First-principles data

CoGe2 [Cmce], +1.5% biaxial strain in the (100) plane
functional: PET-MAD-S 1.6 (machine-learned potential)
lowest optical phonon at the zone centre (negative if imaginary): 104.0 cm⁻¹

Ca$_{2}$HgI$_{4}$ [R$\bar{3}$m]
functional: r²SCAN+rVV10
lowest optical phonon at the zone centre (negative if imaginary): 17.06 cm⁻¹

LaMo2Ga2C [P4/mmm]
functional: DFT-PBEsol
lowest optical phonon at the zone centre (negative if imaginary): 128.7 cm⁻¹

ordered ScSi$_{0.5}$Ge$_{0.5}$ [Amm2], under +2.25% shear between [010] and [001]
functional: DFT-HSE06
lowest optical phonon at the zone centre (negative if imaginary): 152.5 cm⁻¹

Ti2VB2 [P4/mbm]
functional: DFT-PBEsol
lowest optical phonon at the zone centre (negative if imaginary): 207.8 cm⁻¹
resistivity from phonons at 300 K (in the basal plane): 27.71 μΩ cm
resistivity from phonons at 300 K (along c): 17.93 μΩ cm
electron-phonon coupling constant λ: 0.467
electrons' mean free path at 300 K: 3.827 nm

AlIr$_{2}$Mo [P4/mmm]
functional: DFT-r2SCAN
lowest optical phonon at the zone centre (negative if imaginary): 114.1 cm⁻¹

AuBiTe2 [R-3m]
functional: HSE12
lowest optical phonon at the zone centre (negative if imaginary): 31.08 cm⁻¹

Na2BaSrAs2 [P-4m2]
functional: PET-OMAD-S (machine-learned potential)
lowest optical phonon at the zone centre (negative if imaginary): 57.58 cm⁻¹

GeTi [Imm2], in the SnGe lattice
functional: DFT-PBEsol
lowest optical phonon at the zone centre (negative if imaginary): -60.19 cm⁻¹

O$_{4}$SnZr [I$\bar{4}$m2]
functional: DFT-r2SCAN
lowest optical phonon at the zone centre (negative if imaginary): 146.1 cm⁻¹
mean lattice thermal conductivity at 300 K: 19.58 W/(m K)
lattice thermal conductivity across the c axis at 300 K: 23.38 W/(m K)
lattice thermal conductivity along the c axis at 300 K: 11.98 W/(m K)
mean lattice thermal conductivity at 300 K with a single isotope of each element: 19.92 W/(m K)

beryllium monoxide [Pm$\bar{3}$n], pressure: 15 GPa
functional: DFT-r2SCAN
lowest optical phonon at the zone centre (negative if imaginary): 319.4 cm⁻¹
mean lattice thermal conductivity at 300 K: 71.06 W/(m K)
mean lattice thermal conductivity at 300 K with a single isotope of each element: 71.23 W/(m K)
experiment: BeO (P63mc) at ambient pressure: thermal conductivity = 370 W/(m K) (300 K)

Mo$_{2}$Ru [P$\bar{3}$m1]
functional: DFT-HSE06
lowest optical phonon at the zone centre (negative if imaginary): -81.57 cm⁻¹